compound, symmetry, method, theoretical E_g [eV], lab value
monoclinic MgGa2Cl8, C2/c, hybrid DFT (HSE06), 5.59, -
orthorhombic La2Pd8As, Amm2, DFT (r2SCAN), 0.00, -
MoO3, Pc, GW (G0W0@r2SCAN), 3.83, "MoO3 (orthorhombic, Pnma): band gap = 3.03 eV (powder, UV-vis diffuse reflectance)"
orthorhombic CaOsO4, Cmcm, DFT (r2SCAN), 0.00, -
trigonal Rb3AcPu2O9, P-3m1, hybrid DFT (HSE06), 2.51, -
C13H13NO2, P21, hybrid DFT (HSE06), 3.71, -
triclinic C16H20Mo6N6NiO22, P-1, hybrid DFT (HSE06), 3.38, -
tetragonal Mg2Ru5GeSi2, P4/mbm, DFT (r2SCAN), 0.00, -